Calculated properties

1. CsCl-type RhIn in Pm-3m, +1.5% biaxial strain in the (001) plane: WC V/N 17 Å3/atom [measured: unstrained RhIn (Pm-3m): volume 16.32 Å³/atom (diffraction)]
2. ZrVCu2Si4 in P4mm: HSE12s V/N 14 Å3/atom